Ag8Au(110) in I4/mmm (12.2 Å slab) was studied in HSE06 (remark: doubtful: it includes the strain energy of another functional's geometry), where its surface formation energy equals 0.88 J/m².
Within PBEsol, Co3FeSc2 in P63/mmc is found to have a cell volume per atom of 13.2 A^3/atom.
A neutral Ag interstitial in Ag5Cu2 in I4/mmm (35-atom cell, Ag-rich) was studied in r2SCAN, where its formation enthalpy equals 2.27 eV.
A (10-10)-oriented film of BiMg5 (~8 Å thick ({11-20} of the parent hexagonal lattice)) was studied in HSEsol, where its computed band gap equals 0.00 eV.
A tungsten-on-scandium substitution (WSc) in Ag3ScZn2 in P63/mmc (1 of 6 replaced) was studied in optB88-vdW, where its DOS within ~0.4 eV of EF equals 0.511 states/eV per atom.
Ti2PdSiGe in Pmc21 was studied in WC (remark: doubtful: it includes the strain energy of another functional's geometry), where its excess enthalpy over a mechanical mixture of P4/mbm Ti2PdSi2 and P4/mbm Ti2PdGe2 equals 1.945 meV/atom.
A neutral vacancy on the yttrium sublattice (VY) (site 2 of 2) in InN8Sc5Y2 in R3m (48 atoms per supercell, pure elements as reference) was studied in r2SCAN, where its formation enthalpy equals 9.02 eV.
Ir2Rh(10-10) in P-3m1 (9.3 Å slab) was studied in HSE06, where its computed band gap equals 0.00 eV.
Within r2SCAN+rVV10+SOC, a germanium-on-indium substitution (GeIn) in In2N3Ti5 in R-3m (1 of 8 replaced) is found to have a DOS within ~0.4 eV of EF of 0.503 states/eV per atom.
A phosphorus-on-carbon substitution (PC) (next to 1 Si, 2 Ti and 1 W) in C4SiTi2W in Pm (1 of 16 replaced) was studied in r2SCAN, where its DOS within ~0.4 eV of EF equals 0.328 states/eV per atom.
tusionite (B2MnO6Sn) was studied in r2SCAN, where its computed largest gap near EF equals 2.308 eV and its computed HOMO-LUMO energy gap ΔEHL equals 2.308 eV.
CaRb2SSe3Zn2 in Cm was studied in LDA, where its hole eff. mass (directional harmonic avg.) equals 0.665 mₑ and its excess enthalpy over a mechanical mixture of C2/m Rb2CaZn2Se4 and C2/m Rb2CaZn2S4 equals 9.486 meV/atom.
Within HISS, BiCaCu(010) in Pnma (9.2 Å slab) is found to have a computed band gap of 0.43 eV.
Within PET-OMat-S (machine-learned potential), Fe5Ir(101) in P4/mmm (8.0 Å slab) is found to have a surface formation energy of 2.53 J/m².
Within PBEsol, an arsenic-on-selenium substitution (AsSe) in HLiSe in Cc (1 of 24 replaced) (remark: doubtful: the result may have an error that comes from the set-up or the analysis) is found to have a largest on-site spin moment of 0.086 Bohr magnetons.
Cl3IMoO in P1 was studied in r2SCAN+rVV10, where its cell volume per atom equals 25.1 A^3/atom.
Within PET-OMat-S (machine-learned potential), In3Ir2Mg3Pd in P-62m is found to have a G_VRH of 37.29 GPa, a modulus of elasticity (Hill average) of 99.07 GPa, a c11 of 161.9 GPa, a c12 of 96.88 GPa, a c13 of 66.13 GPa and a c33 of 113.1 GPa.
Ge6NiY2 in Amm2 was studied in r2SCAN+SOC, where its DOS within ~0.2 eV of EF equals 0.239 states/eV per atom.
Within LDA, Br6GeTlY(11-20) in P312 (14.4 Å slab) is found to have a conduction band minimum below the vacuum level of 3.52 eV.
Within HSE06, Au2Nb(001) in I4/mmm (18.1 Å slab) is found to have a DOS within ~0.2 eV of EF of 0.595 states/eV per atom.
SSc(11-20) in P63/mmc (7.2 Å slab) was studied in HSE06, where its computed band gap equals 0.00 eV. Experimentally, bulk SSc (Fm-3m) has a band gap of 0 eV (metallic, no gap).
Ag2AuSe4Si in I-42m was studied in PBEsol, where its E_form equals -0.13 eV per atom.
Within vdW-DF2, a tin-on-iridium substitution (SnIr) in AsIrOY in P4/nmm (1 of 8 replaced) is found to have a DOS within ~0.4 eV of EF of 0.341 states/eV per atom.
A nitrogen-on-oxygen substitution (NO) (site 2 of 3) in O6Sn5 in P21/c (1 of 24 replaced) was studied in r2SCAN+rVV10, where its cell parameter a equals 13.25 Å, its lattice parameter b equals 4.807 Å, its unit-cell parameter c equals 5.844 Å, its doped-site bond distance d_avg, averaged over the 3 nearest neighbours equals 2.042 Å and its lattice volume change on a per-atom basis equals -1.612 %.